Simulation summary

Calculations on V<sub>13</sub>Co<sub>3</sub> (P4/mmm) with DFT-LDA yield a V/N of 12.0 Å³ per atom.
With PET-OMat-S (machine-learned potential), we obtain for HfGeTi<sub>2</sub>O<sub>8</sub> (P422) (at 10 GPa) a V/N of 9.7 Å³ per atom.
With GGA-PBEsol, we obtain for Mg<sub>6</sub>As<sub>3</sub>Bi (R-3m) a V/N of 24.9 Å³ per atom.
With PBE+D3(BJ), we obtain for WMo<sub>2</sub>S<sub>6</sub> (Cm) (+0.75% uniaxial strain along [010]) a V/N of 17.3 Å³ per atom.
Calculations on GdCuSn (P6<sub>3</sub>mc) (+2% uniaxial strain along [1-100]) with GGA-PBE yield a V/N of 22.5 Å³ per atom.
With GGA-PBEsol, we obtain for InGa<sub>2</sub>N<sub>3</sub> (P3m1) (+1% biaxial strain in the (0001) plane) a V/N of 12.9 Å³ per atom.
When AuAl2 (Fm-3m) is measured, the volume is 18.00 Å³/atom (diffraction). With GGA-PBEsol, we obtain for purple plague (AuAl2) (Fm-3m) a V/N of 18.1 Å³ per atom.
With GGA-PBEsol, we obtain for ordered Sn<sub>0.875</sub>Si<sub>0.125</sub> (P3m1) a V/N of 32.8 Å³ per atom.
Calculations on NbMoCN (R3m) (-2% biaxial strain in the (0001) plane) with PET-OMat-S (machine-learned potential) yield a V/N of 10.7 Å³ per atom.
With GGA-PBEsol, we obtain for ordered Ta<sub>0.2</sub>Nb<sub>0.8</sub>N (P-6m2) (-2.4% biaxial strain in the (11-20) plane) a V/N of 10.3 Å³ per atom.
Calculations on YSc2InN4 (I-4m2) with DFT-LDA yield a V/N of 12.1 Å³ per atom.
With GGA-PBEsol, we obtain for CoPtNi<sub>2</sub>Si<sub>4</sub> (Pm) (+2% biaxial strain in the (001) plane) a V/N of 12.7 Å³ per atom.
With PET-OMat-S (machine-learned potential), we obtain for KFeTe<sub>2</sub> (C2/c) a V/N of 33.1 Å³ per atom.
In the lab, BiSBr (Pnma) shows a volume of 26.00 Å³/atom (diffraction). With PBE+D3, we obtain for demicheleite-(Br) (BiSBr) a V/N of 28.1 Å³ per atom.
Calculations on Cs<sub>2</sub>K<sub>2</sub>Co<sub>3</sub>O<sub>5</sub> (P-1) with PBE+U yield a V/N of 18.2 Å³ per atom.
Calculations on Ga<sub>3</sub>PAs<sub>2</sub> (Imm2) with GGA-PBE yield a V/N of 22.7 Å³ per atom.